Ga4Se3S (P3m1); DFT-LDA; hole conductivity effective mass (directional harmonic mean): 0.264 m₀
BAs (P6_3/mmc); revTPSS; E_f: 0.90 eV/atom
CSi3 (P3m1); DFT-LDA; density of states within about 0.2 eV of the Fermi energy: 0.221 states/eV per atom; avg. Fermi velocity vF: 5.201 10⁵ m/s
HgZn3Te4 (P3m1); GGA-PBE; hole conductivity effective mass (directional harmonic mean): 0.195 m₀
AuCu5Sn6 (C2/m), uniaxial [100] strain of +1.5%; GGA-PBEsol; unit cell dimension a: 21.93 Å; b-axis length: 4.113 Å; c-axis length: 5.090 Å; calculated density: 8.875 g/cm^3; mean nearest-neighbour distance: 2.613 Å; shortest Au nearest-neighbour distance: 2.545 Å
CrWN2 (P-3m1), -2% uniaxial strain along [0001]; GGA-PBEsol (remark: doubtful); theoretical band gap: 0.00 eV
Co2GaAl (P4/mmm), +2% biaxial strain in the (110) plane, other dimensions held; RPBE; density of states within about 0.2 eV of the Fermi energy: 0.591 states/eV per atom; avg. Fermi velocity vF: 2.397 10⁵ m/s; E_strain: 11.33 meV per atom; mean in-plane stress σ∥ (positive = tensile): 7.101 GPa
ScBiO3 (R3c); HSE03; theoretical band gap: 4.06 eV
RhNiCuAl3 (Amm2); AM05; density of states within about 0.2 eV of the Fermi energy: 0.332 states/eV per atom
Pb2FeCoO6 (Fm-3m), at 12 GPa; DFT-LDA; unit cell dimension a: 7.375 Å; calculated density: 10.35 g/cm^3; mean nearest-neighbour distance: 1.995 Å; shortest O nearest-neighbour distance: 1.842 Å; longest center-to-vertex distance in the O coordination polyhedron: 1.846 Å; relative volume change: -5.278 %
ScGeSbTe4 (I-4m2), -1.5% biaxial strain in the (001) plane; GGA-PBE; cell volume per atom: 30.1 Å^3/atom
wurtzite GaAs (P63mc); BLYP; cell volume per atom: 25.4 Å^3/atom; vs measured: GaAs (F-43m): volume = 22.59 Å³/atom (diffraction)
CsGeI3 (R3m); GGA-PBEsol; hole conductivity effective mass (directional harmonic mean): 0.052 m₀
In6As3SbP2 (P31m); HSE03; theoretical direct band gap: 0.607 eV
SnCdSe2, isolated sheet, uniaxial ε = +0.75% along the shortest lattice translation; r2SCAN+D3(BJ) (remark: doubtful); CBM depth below vacuum: 3.97 eV
Bi2Sb2SeS3Te2, isolated sheet; HSE (remark: doubtful); ionization potential (IP): 6.24 eV
CoAg (P-6m2); LAK; magnetic moment per atom: 0.86 Bohr magnetons per atom
Ga2SbAs (P3m1), P3m1 ordering, 12% unlike pairs; GGA-PBE (remark: doubtful: it includes the strain energy of another functional's geometry); E_f: -0.21 eV/atom
B2Al5P2As5 (R3m); GGA-PBE; hole conductivity effective mass (directional harmonic mean): 0.229 m₀
LuCoSn (Pnma); GGA-PBE; magnetic moment per atom: 0.00 Bohr magnetons per atom
Ag6InSn (P4/mmm), (001) plane strained biaxially by +1.5%; PET-OMat-S (machine-learned potential); cell volume per atom: 19.3 Å^3/atom
AlB5N6 (P-6m2); LAK; theoretical direct band gap: 3.353 eV
PbCd2I6 (R3m); PBE+D3(BJ); E_f: -0.88 eV/atom
Co4N (Pm-3m), +2.4% strain along the [111] axis, no transverse cell relaxation; GGA-PBEsol; magnetic moment per atom: 1.25 Bohr magnetons per atom